Relaxed structures from a DFT study of Ni on Si's site in HfSiO4 (I41/amd)

They can include metastable forms and reference structures, such as a clean host or a free molecule. Learned potentials proposed many of the starting structures, and made any amorphous part.

A periodic cell (Hf42NiO168Si41, charge -4), relaxed in r2SCAN:
252
Lattice="-13.1625 0 5.9708 -6.5812 -13.1625 0 3.2906 3.2906 14.927" pbc="T T T"
O -4.48 -8.189 0.321
Si -3.286 -4.928 0.748
O -6.581 -12.779 1.026
O -6.467 -10.193 1.042
O -9.89 -12.746 1.821
O -3.274 -6.139 1.831
O -3.295 -3.712 1.824
Si -6.578 -4.931 2.235
Hf -3.271 -1.625 2.241
Ni -5.865 -11.242 2.452
O -1.227 -1.669 2.644
O -5.365 -1.647 2.65
O -7.798 -8.215 2.656
O -5.342 -8.137 2.658
O -11.956 -11.516 3.336
O -7.797 -4.928 3.314
O -5.362 -4.926 3.316
O -7.87 -11.496 3.416
Si -6.568 -8.24 3.72
Hf -9.87 -4.936 3.731
Hf -3.285 -4.938 3.728
Si -6.578 -1.649 3.732
Hf -9.751 -11.52 3.775
O -9.876 -2.867 4.139
O -9.883 -9.421 4.157
O -9.87 -6.995 4.16
O -3.27 -6.984 4.17
O -3.294 -2.88 4.159
O -3.304 -0.456 4.162
O -13.162 -9.43 4.812
O -13.143 -6.993 4.805
O -6.585 -6.994 4.793
O -6.579 -2.87 4.804
O -6.587 -0.436 4.812
O -6.597 -9.392 4.863
O -0.256 -0.562 4.922
Hf -6.593 -11.562 4.987
Hf -13.153 -11.517 5.216
Si -9.874 -8.216 5.235
Hf -6.578 -4.953 5.223
Hf -13.159 -4.908 5.243
Si -3.306 -1.664 5.239
Si -9.873 -1.65 5.222
O -17.613 -11.505 5.595
O -15.219 -11.529 5.618
O -11.079 -4.932 5.637
O -8.652 -4.929 5.641
O -4.507 -4.939 5.645
O -11.122 -11.516 5.69
O -8.676 -11.54 5.72
O -2.07 -4.932 5.652
O -15.207 -8.176 6.278
O -11.092 -8.219 6.314
O -8.67 -8.21 6.327
O -4.494 -8.209 6.321
O -11.077 -1.651 6.303
O -8.647 -1.668 6.285
O -4.533 -1.654 6.309
O -2.129 -1.714 6.363
Si -16.441 -11.501 6.721
Hf -6.58 -8.265 6.706
Hf -13.164 -8.231 6.722
Si -9.868 -4.927 6.722
Si -3.291 -4.94 6.722
Hf -6.598 -1.642 6.72
Hf -13.162 -1.516 6.702
Si -9.899 -11.524 6.751
O -13.176 -10.298 7.142
O -13.153 -6.166 7.135
O -6.587 -6.159 7.127
O -13.168 -3.742 7.112
O -6.579 -3.727 7.128
O -6.6 0.423 7.142
O -6.608 -10.262 7.186
O 0.02 0.385 7.183
O -16.284 -10.241 7.728
O -9.896 -10.3 7.832
O -3.282 -6.155 7.802
O -9.874 -6.148 7.798
O -9.863 -3.718 7.806
O -3.312 -3.733 7.813
O -9.803 0.408 7.752
O -3.326 0.42 7.834
Si -13.199 -11.518 8.225
Si -6.593 -11.519 8.187
Hf -16.456 -8.236 8.212
Hf -9.867 -8.229 8.217
Hf -3.293 -8.229 8.233
Si -13.161 -4.934 8.201
Si -6.586 -4.945 8.203
Hf -9.89 -1.617 8.227
Hf -3.302 -1.649 8.221
O -14.367 -8.198 8.623
O -11.936 -8.226 8.638
O -7.807 -8.207 8.642
O -5.359 -8.211 8.643
O -7.789 -1.686 8.605
O -5.366 -1.653 8.637
O -1.227 -1.663 8.642
O -11.944 -1.714 8.651
O -14.384 -11.524 9.323
O -11.953 -11.518 9.284
O -11.943 -4.959 9.285
O -14.375 -4.946 9.289
O -7.799 -4.942 9.289
O -5.371 -4.944 9.283
O -1.226 1.632 9.295
O 1.202 1.658 9.292
Hf -16.684 -11.513 9.637
O -11.87 0.761 9.629
Si -13.161 -8.221 9.707
Si -6.583 -8.222 9.708
Hf -9.879 -4.931 9.7
Hf -3.293 -4.942 9.701
Si -13.184 -1.652 9.708
Si -6.594 -1.654 9.702
Si 0.003 -1.65 9.7
Hf -3.306 1.645 9.714
O -16.455 -9.407 10.091
O -9.867 -9.439 10.135
O -9.869 -7.006 10.124
O -3.289 -7.006 10.128
O -9.867 -2.893 10.144
O -3.294 -2.861 10.12
O -9.716 -0.471 10.109
O -3.293 -0.431 10.132
O -13.155 -9.433 10.79
O -6.595 -9.441 10.781
O -13.159 -7.01 10.791
O -6.588 -7.002 10.784
O -13.149 -2.914 10.761
O -6.594 -2.871 10.782
O -6.584 -0.447 10.79
O 0.001 -0.433 10.778
Hf -13.216 -11.519 11.171
Si -16.451 -8.224 11.196
Si -9.864 -8.22 11.207
Si -3.288 -8.219 11.233
Hf -13.162 -4.933 11.195
Hf -6.584 -4.94 11.194
Si -9.851 -1.649 11.195
Si -3.29 -1.648 11.204
Hf -0.005 1.651 11.173
O -11.089 -4.951 11.614
O -8.656 -4.938 11.616
O -4.512 -4.904 11.581
O -2.074 -4.912 11.587
O -4.519 1.644 11.605
O -2.082 1.643 11.615
O 2.067 1.616 11.58
O -15.18 -11.496 11.705
O -17.662 -11.355 11.658
O -15.232 -8.235 12.28
O -11.084 -8.216 12.282
O -8.651 -8.217 12.287
O -4.533 -8.217 12.26
O -8.656 -1.67 12.306
O -11.089 -1.622 12.256
O -4.51 -1.648 12.276
O -2.068 -1.64 12.273
Si -16.448 -11.473 12.693
Hf -13.164 -8.234 12.691
Hf -6.552 -8.225 12.706
Si -9.874 -4.934 12.692
Si -3.295 -4.916 12.665
Hf -13.192 -1.632 12.682
Hf -6.582 -1.639 12.691
Hf 0.005 -1.637 12.682
Si -3.307 1.643 12.685
O -13.132 -10.289 13.118
O -6.59 -10.303 13.091
O -13.156 -6.161 13.112
O -6.59 -6.139 13.095
O -13.157 -3.728 13.102
O -6.582 -3.713 13.1
O -6.56 0.419 13.113
O -0.008 0.43 13.091
O -3.314 -6.134 13.704
O -3.289 -3.689 13.728
O -16.429 -10.285 13.819
O -9.882 -10.299 13.763
O -9.872 -6.149 13.772
O -9.884 -3.715 13.767
O -9.896 0.449 13.768
O -3.302 0.429 13.767
Hf -9.86 -8.225 14.19
Si -13.158 -4.939 14.181
Si -6.585 -4.929 14.181
Hf -3.289 -1.653 14.195
Hf -9.883 -1.626 14.173
Si -6.574 1.645 14.176
Si -0.008 1.646 14.173
Hf -3.276 -8.233 14.366
O -14.374 -8.22 14.6
O -11.939 -8.22 14.599
O -7.807 -8.228 14.611
O -5.397 -8.205 14.584
O -11.938 -1.67 14.605
O -7.801 -1.645 14.603
O -5.369 -1.647 14.595
O -1.211 -1.634 14.593
O -7.809 -4.926 15.25
O -1.232 1.645 15.244
O 1.199 1.638 15.248
O -14.377 -4.934 15.255
O -11.944 -4.935 15.264
O -5.378 -4.92 15.258
O -7.791 1.639 15.253
O -5.361 1.643 15.264
Hf -3.279 -4.995 15.64
Si -13.157 -8.223 15.677
Si -6.577 -8.224 15.695
Hf -9.865 -4.933 15.68
Si -6.582 -1.65 15.677
Hf -9.884 1.655 15.665
Hf -3.287 1.652 15.676
O -16.451 -9.436 16.111
O -9.873 -9.437 16.088
O -9.87 -7.007 16.09
O -9.866 -2.863 16.087
O -3.288 -2.831 16.067
O -9.872 -0.434 16.075
O -3.291 -0.409 16.095
O -13.156 -9.448 16.742
O -13.153 -6.999 16.744
O -6.603 -6.991 16.746
O -6.572 -0.43 16.75
O -13.16 -2.864 16.752
O -6.583 -2.863 16.758
Si -9.861 -8.223 17.179
Hf -6.555 -4.956 17.175
Hf -13.16 -4.937 17.168
Si -9.868 -1.644 17.163
Hf -6.586 1.648 17.162
O -8.657 1.612 17.545
O -11.079 -4.924 17.58
O -8.65 -4.926 17.576
O -4.506 1.646 17.58
O -15.206 -8.211 18.228
O -11.1 -8.222 18.229
O -11.09 -1.648 18.234
O -8.647 -1.643 18.235
Si -9.874 1.625 18.63
Hf -13.172 -8.226 18.675
Si -9.86 -4.923 18.662
O -13.142 -6.129 19.06
O -13.159 -3.706 19.057
O -6.581 2.847 19.055
O -9.866 2.861 19.647
O -9.872 0.407 19.697
Si -13.144 -4.916 20.146
O -11.95 -1.646 20.556

A periodic cell (Hf42NiO168Si41, charge -3, atomic moments summing to 1 μB), relaxed in r2SCAN:
252
Lattice="-13.1625 0 5.9708 -6.5812 -13.1625 0 3.2906 3.2906 14.927" pbc="T T T"
O -4.491 -8.221 0.321
Si -3.288 -4.936 0.746
O -6.377 -12.839 0.902
O -6.759 -10.205 0.914
O -9.865 -12.736 1.841
O -3.287 -6.152 1.825
O -3.29 -3.719 1.823
Ni -6.622 -11.551 2.238
Si -6.581 -4.936 2.232
Hf -3.268 -1.626 2.237
O -5.363 -8.23 2.639
O -1.216 -1.641 2.635
O -7.817 -8.217 2.67
O -5.357 -1.643 2.651
O -11.971 -11.509 3.335
O -7.795 -4.928 3.317
O -5.363 -4.931 3.314
O -7.909 -11.31 3.576
Si -6.578 -8.235 3.715
Hf -9.869 -4.941 3.725
Hf -3.29 -4.936 3.72
Si -6.57 -1.645 3.732
Hf -9.811 -11.504 3.805
O -9.852 -2.868 4.124
O -9.938 -9.413 4.162
O -9.874 -6.989 4.164
O -3.294 -6.996 4.157
O -3.284 -2.875 4.153
O -3.293 -0.447 4.157
O -13.167 -9.436 4.817
O -13.157 -7.009 4.813
O -6.578 -6.994 4.788
O -6.569 -2.865 4.805
O -0.054 -0.475 4.847
O -6.58 -0.433 4.815
O -6.524 -9.392 4.853
Hf -6.588 -11.513 5.135
Hf -13.165 -11.516 5.22
Si -9.887 -8.21 5.236
Hf -13.158 -4.933 5.239
Hf -6.581 -4.942 5.216
Si -9.854 -1.66 5.214
Si -3.292 -1.656 5.23
O -17.622 -11.46 5.598
O -11.08 -4.936 5.636
O -8.651 -4.929 5.639
O -4.506 -4.936 5.636
O -2.07 -4.936 5.638
O -15.225 -11.513 5.659
O -11.13 -11.514 5.691
O -8.684 -11.564 5.777
O -15.229 -8.227 6.297
O -11.096 -8.209 6.327
O -8.666 -8.225 6.311
O -4.489 -8.206 6.333
O -11.058 -1.712 6.287
O -8.634 -1.654 6.286
O -4.512 -1.654 6.309
O -2.091 -1.665 6.327
Hf -13.148 -1.578 6.648
Si -16.462 -11.513 6.734
Hf -13.17 -8.234 6.725
Hf -6.576 -8.243 6.704
Si -9.868 -4.931 6.718
Si -3.289 -4.936 6.711
Hf -6.584 -1.643 6.719
Si -9.922 -11.526 6.774
O -13.17 -10.299 7.146
O -13.163 -6.171 7.14
O -6.586 -6.154 7.12
O -13.154 -3.745 7.115
O -6.58 -3.721 7.126
O -6.583 0.422 7.143
O -6.601 -10.276 7.155
O 0.002 0.406 7.153
O -16.462 -10.298 7.811
O -9.918 -10.298 7.844
O -9.871 -6.151 7.796
O -3.282 -6.148 7.794
O -9.858 -3.724 7.805
O -3.297 -3.722 7.793
O -9.865 0.409 7.777
O -3.357 0.421 7.855
Si -13.174 -11.521 8.222
Si -6.59 -11.516 8.189
Hf -16.474 -8.246 8.211
Hf -9.875 -8.227 8.218
Hf -3.288 -8.223 8.23
Si -13.16 -4.939 8.203
Si -6.585 -4.941 8.2
Hf -9.887 -1.628 8.206
Hf -3.295 -1.644 8.219
O -14.384 -8.225 8.628
O -11.948 -8.226 8.639
O -7.806 -8.217 8.63
O -5.362 -8.218 8.633
O -11.924 -1.658 8.637
O -7.797 -1.659 8.616
O -5.367 -1.652 8.629
O -1.222 -1.652 8.627
O -14.368 -11.526 9.311
O -11.949 -11.514 9.301
O -14.376 -4.942 9.287
O -11.944 -4.948 9.288
O -7.796 -4.941 9.285
O -5.366 -4.942 9.272
O -1.223 1.639 9.287
O 1.213 1.652 9.27
O -18.438 -11.692 9.533
Si -13.171 -8.224 9.708
Si -6.585 -8.223 9.702
Hf -9.872 -4.933 9.697
Hf -3.287 -4.93 9.683
Si -13.163 -1.634 9.681
Si -6.589 -1.649 9.7
Si 0.002 -1.647 9.694
Hf -3.302 1.646 9.722
Hf -16.537 -11.526 9.765
O -16.452 -9.424 10.131
O -9.866 -9.438 10.136
O -9.87 -7.007 10.121
O -3.282 -7.003 10.117
O -9.865 -2.885 10.133
O -3.293 -2.85 10.105
O -9.817 -0.456 10.127
O -3.287 -0.426 10.134
O -13.162 -9.436 10.793
O -6.589 -9.446 10.772
O -13.167 -7.007 10.785
O -6.589 -7.004 10.777
O -13.164 -2.874 10.755
O -6.589 -2.867 10.776
O -6.58 -0.439 10.788
O -0.003 -0.433 10.773
Hf -13.176 -11.518 11.18
Si -16.451 -8.215 11.206
Si -9.866 -8.219 11.207
Si -3.29 -8.219 11.215
Hf -13.16 -4.925 11.186
Hf -6.58 -4.94 11.188
Si -9.86 -1.66 11.201
Si -3.289 -1.646 11.2
Hf -0.005 1.644 11.173
O -2.064 -4.87 11.548
O -11.088 -4.943 11.607
O -8.656 -4.944 11.608
O -4.506 -4.889 11.561
O -4.51 1.647 11.616
O -2.079 1.641 11.612
O -17.651 -11.472 11.742
O -15.2 -11.516 11.661
O -4.531 -8.208 12.249
O -15.228 -8.218 12.283
O -11.087 -8.219 12.279
O -8.653 -8.218 12.286
O -8.65 -1.66 12.29
O -11.079 -1.646 12.278
O -4.509 -1.644 12.271
O -2.067 -1.644 12.27
Si -3.278 -4.89 12.633
Hf -13.158 -8.225 12.692
Hf -6.562 -8.233 12.702
Si -9.872 -4.94 12.686
Hf -13.168 -1.626 12.67
Hf -6.578 -1.645 12.687
Hf 0.003 -1.646 12.684
Si -3.293 1.643 12.694
Si -9.83 1.658 12.738
O -13.144 -10.295 13.108
O -6.597 -10.318 13.073
O -13.151 -6.151 13.098
O -6.581 -6.144 13.096
O -13.153 -3.717 13.088
O -6.594 -3.716 13.084
O -6.567 0.425 13.106
O -0.003 0.421 13.092
O -3.245 -6.127 13.632
O -3.29 -3.681 13.714
O -16.39 -10.29 13.819
O -9.872 -10.298 13.768
O -9.876 -6.155 13.767
O -9.876 -3.724 13.763
O -9.826 0.428 13.805
O -3.291 0.427 13.77
Hf -9.861 -8.226 14.192
Si -13.152 -4.929 14.168
Si -6.595 -4.925 14.174
Hf -3.289 -1.656 14.197
Hf -9.871 -1.649 14.185
Si -6.565 1.645 14.178
Si -0.006 1.643 14.169
Hf -3.288 -8.225 14.269
O -5.411 -8.28 14.555
O -14.372 -8.219 14.597
O -11.942 -8.225 14.595
O -7.81 -8.23 14.619
O -11.94 -1.652 14.595
O -7.795 -1.657 14.597
O -5.368 -1.645 14.588
O -1.211 -1.637 14.59
O -14.374 -4.931 15.236
O -7.818 -4.932 15.243
O -5.392 -4.88 15.248
O 1.202 1.641 15.245
O -1.224 1.651 15.247
O -11.941 -4.93 15.254
O -7.777 1.644 15.26
O -5.351 1.645 15.26
Hf -3.301 -5.014 15.609
Si -13.157 -8.226 15.677
Si -6.569 -8.229 15.693
Hf -9.866 -4.94 15.678
Si -6.578 -1.654 15.673
Hf -9.866 1.64 15.673
Hf -3.281 1.649 15.681
O -16.459 -9.44 16.103
O -9.879 -9.44 16.091
O -9.885 -7.01 16.09
O -9.872 -2.871 16.083
O -3.296 -2.838 16.07
O -9.869 -0.449 16.085
O -3.289 -0.411 16.095
O -13.157 -9.448 16.745
O -13.159 -7 16.741
O -6.593 -6.99 16.738
O -13.155 -2.862 16.745
O -6.573 -0.43 16.743
O -6.586 -2.861 16.76
Si -9.878 -8.224 17.179
Hf -6.564 -4.954 17.17
Hf -13.155 -4.934 17.155
Si -9.87 -1.659 17.168
Hf -6.574 1.645 17.159
O -11.098 1.578 17.524
O -8.653 1.595 17.54
O -11.083 -4.93 17.579
O -8.658 -4.927 17.573
O -4.498 1.649 17.581
O -15.213 -8.229 18.221
O -11.108 -8.226 18.244
O -11.091 -1.663 18.239
O -8.65 -1.659 18.241
Si -9.884 1.598 18.606
Hf -13.177 -8.219 18.675
Si -9.866 -4.933 18.66
O -13.146 -6.132 19.046
O -13.158 -3.712 19.066
O -6.582 2.852 19.065
O -9.92 2.838 19.6
O -9.873 0.387 19.686
Si -13.154 -4.932 20.144
O -11.947 -1.653 20.56

A periodic cell (Hf42NiO168Si41, charge -1, atomic moments summing to 2.9 μB), relaxed in r2SCAN:
252
Lattice="-13.1625 0 5.9708 -6.5812 -13.1625 0 3.2906 3.2906 14.927" pbc="T T T"
O -4.499 -8.207 0.324
Si -3.289 -4.936 0.746
O -6.581 -12.799 0.984
O -6.581 -10.236 0.985
O -9.862 -12.736 1.829
O -3.289 -6.152 1.826
O -3.291 -3.719 1.826
Ni -6.585 -11.518 2.238
Si -6.58 -4.933 2.236
Hf -3.279 -1.636 2.239
O -7.799 -8.236 2.648
O -5.363 -8.235 2.648
O -1.217 -1.636 2.648
O -5.36 -1.644 2.651
O -11.959 -11.517 3.326
O -7.796 -4.931 3.317
O -5.364 -4.931 3.316
O -7.864 -11.517 3.493
Si -6.581 -8.232 3.725
Hf -9.87 -4.939 3.729
Hf -3.29 -4.935 3.727
Si -6.576 -1.645 3.732
Hf -9.863 -11.517 3.772
O -9.868 -7.006 4.149
O -3.294 -7.004 4.148
O -9.863 -2.866 4.139
O -3.287 -2.867 4.147
O -9.89 -9.435 4.155
O -3.309 -0.437 4.154
O -13.164 -9.444 4.813
O -6.581 -9.421 4.835
O -13.16 -7.013 4.811
O -6.581 -7.003 4.798
O -6.577 -2.862 4.809
O 0 -0.45 4.834
O -6.581 -0.431 4.814
Hf -13.169 -11.518 5.225
Hf -6.583 -11.516 5.222
Si -9.876 -8.221 5.23
Hf -13.162 -4.941 5.229
Hf -6.581 -4.939 5.22
Si -3.294 -1.651 5.228
Si -9.866 -1.65 5.219
O -17.65 -11.517 5.614
O -15.233 -11.517 5.65
O -11.086 -4.938 5.637
O -8.655 -4.933 5.637
O -4.507 -4.934 5.636
O -2.073 -4.935 5.637
O -11.107 -11.516 5.66
O -8.671 -11.516 5.708
O -15.233 -8.229 6.301
O -11.091 -8.22 6.312
O -8.662 -8.222 6.313
O -4.502 -8.222 6.312
O -11.08 -1.665 6.294
O -4.51 -1.652 6.309
O -8.651 -1.643 6.3
O -2.08 -1.649 6.311
Si -16.461 -11.516 6.723
Si -9.898 -11.515 6.747
Hf -13.164 -8.231 6.721
Hf -6.582 -8.232 6.711
Si -9.871 -4.933 6.718
Si -3.29 -4.935 6.714
Hf -13.162 -1.635 6.678
Hf -6.583 -1.645 6.719
O -13.163 -10.301 7.137
O -6.585 -10.291 7.145
O -13.163 -6.162 7.133
O -6.585 -6.153 7.123
O -13.162 -3.733 7.125
O -6.585 -3.72 7.127
O -6.582 0.426 7.137
O -0.002 0.42 7.145
O -16.465 -10.299 7.801
O -9.901 -10.297 7.824
O -3.289 -6.151 7.793
O -9.873 -6.149 7.798
O -9.87 -3.717 7.798
O -3.292 -3.719 7.794
O -9.884 0.428 7.8
O -3.32 0.429 7.822
Si -13.164 -11.518 8.216
Hf -16.463 -8.234 8.21
Hf -9.873 -8.224 8.217
Hf -3.291 -8.226 8.216
Si -13.163 -4.94 8.207
Si -6.585 -4.938 8.203
Hf -9.881 -1.635 8.209
Hf -3.292 -1.642 8.214
Si -0.002 1.646 8.208
O -14.382 -8.226 8.624
O -11.947 -8.225 8.63
O -7.8 -8.222 8.626
O -5.364 -8.223 8.625
O -11.944 -1.636 8.619
O -7.8 -1.647 8.621
O -5.367 -1.647 8.625
O -1.217 -1.648 8.623
O -14.372 -11.517 9.298
O -11.946 -11.516 9.297
O -14.379 -4.942 9.288
O -11.946 -4.942 9.288
O -7.8 -4.937 9.286
O -5.367 -4.937 9.278
O -1.218 1.645 9.292
O 1.218 1.646 9.284
O -18.465 -11.517 9.463
Hf -16.467 -11.516 9.741
Si -13.167 -8.226 9.704
Si -6.582 -8.226 9.702
Hf -9.873 -4.933 9.7
Hf -3.29 -4.931 9.689
Si -13.162 -1.639 9.696
Si -6.586 -1.645 9.701
Si 0.001 -1.646 9.698
Hf -3.292 1.649 9.715
O -16.436 -9.434 10.125
O -9.869 -9.438 10.127
O -9.871 -7.006 10.119
O -3.29 -7.006 10.112
O -9.875 -2.866 10.119
O -3.291 -2.854 10.108
O -9.853 -0.436 10.124
O -3.289 -0.425 10.123
O -13.163 -9.44 10.786
O -6.584 -9.443 10.779
O -13.166 -7.009 10.783
O -6.584 -7.007 10.779
O -13.162 -2.868 10.769
O -6.587 -2.862 10.779
O -6.582 -0.431 10.784
O -0.001 -0.43 10.778
Hf -13.162 -11.516 11.192
Si -16.45 -8.22 11.2
Si -9.869 -8.22 11.202
Si -3.292 -8.223 11.195
Hf -13.162 -4.932 11.192
Hf -6.582 -4.936 11.188
Si -9.868 -1.65 11.199
Si -3.289 -1.644 11.196
Hf 0.002 1.645 11.188
O -15.219 -11.517 11.629
O -11.089 -4.937 11.608
O -8.657 -4.935 11.606
O -4.508 -4.904 11.58
O -2.072 -4.905 11.581
O -4.506 1.647 11.612
O -2.073 1.647 11.611
O 2.074 1.614 11.585
O -17.657 -11.517 11.677
O -15.234 -8.218 12.281
O -11.088 -8.221 12.278
O -8.654 -8.22 12.282
O -4.517 -8.222 12.259
O -8.652 -1.652 12.28
O -11.082 -1.649 12.282
O -4.507 -1.644 12.272
O -2.072 -1.645 12.272
Hf -13.161 -8.225 12.69
Hf -6.574 -8.226 12.694
Si -9.872 -4.938 12.687
Si -3.29 -4.91 12.657
Hf -13.162 -1.638 12.68
Hf -6.58 -1.646 12.688
Hf 0.002 -1.646 12.684
Si -9.848 1.645 12.715
Si -3.288 1.648 12.691
O -13.152 -10.299 13.104
O -6.583 -10.306 13.093
O -13.157 -6.151 13.099
O -6.584 -6.146 13.093
O -13.158 -3.718 13.095
O -6.586 -3.718 13.095
O -6.572 0.428 13.103
O -0.004 0.426 13.094
O -3.29 -6.137 13.697
O -3.289 -3.701 13.746
O -16.423 -10.299 13.79
O -9.871 -10.298 13.768
O -9.872 -6.153 13.767
O -9.87 -3.723 13.767
O -9.84 0.426 13.79
O -3.289 0.43 13.768
Hf -9.868 -8.226 14.186
Hf -3.291 -8.226 14.182
Si -13.158 -4.933 14.175
Si -6.586 -4.933 14.176
Hf -9.87 -1.649 14.185
Hf -3.288 -1.643 14.184
Si -6.572 1.646 14.18
Si -0.003 1.642 14.175
O -14.376 -8.223 14.594
O -11.945 -8.225 14.595
O -7.805 -8.226 14.607
O -5.386 -8.226 14.57
O -7.794 -1.653 14.595
O -11.943 -1.649 14.594
O -5.363 -1.646 14.592
O -1.214 -1.641 14.592
O -14.377 -4.933 15.249
O -11.944 -4.933 15.257
O -7.801 -4.94 15.256
O -5.372 -4.918 15.251
O -7.786 1.644 15.26
O -5.356 1.644 15.26
O -1.219 1.649 15.255
O 1.21 1.626 15.251
Hf -3.29 -4.948 15.634
Si -13.161 -8.226 15.675
Si -6.575 -8.227 15.68
Hf -9.869 -4.94 15.674
Si -6.577 -1.651 15.674
Hf -9.867 1.641 15.673
Hf -3.285 1.649 15.676
O -16.453 -9.443 16.09
O -9.878 -9.441 16.09
O -9.879 -7.011 16.09
O -9.869 -2.87 16.086
O -3.289 -2.85 16.08
O -9.87 -0.441 16.086
O -3.289 -0.42 16.089
O -13.16 -9.445 16.75
O -13.161 -7.006 16.749
O -13.16 -2.862 16.749
O -6.576 -0.432 16.75
O -6.572 -7.009 16.757
O -6.579 -2.865 16.755
Si -9.878 -8.226 17.173
Hf -13.16 -4.935 17.16
Hf -6.571 -4.947 17.167
Si -9.87 -1.654 17.167
Hf -6.576 1.644 17.161
O -11.085 -4.936 17.578
O -8.653 -4.938 17.578
O -8.651 1.613 17.556
O -4.502 1.646 17.579
O -15.229 -8.223 18.23
O -11.099 -8.226 18.247
O -11.088 -1.656 18.243
O -8.652 -1.656 18.244
Si -9.87 1.619 18.631
Hf -13.171 -8.227 18.666
Si -9.868 -4.939 18.658
O -13.159 -6.146 19.064
O -13.156 -3.717 19.065
O -6.578 2.855 19.064
O -9.87 0.408 19.718
O -9.871 2.847 19.669
Si -13.157 -4.932 20.147
O -11.946 -1.649 20.563
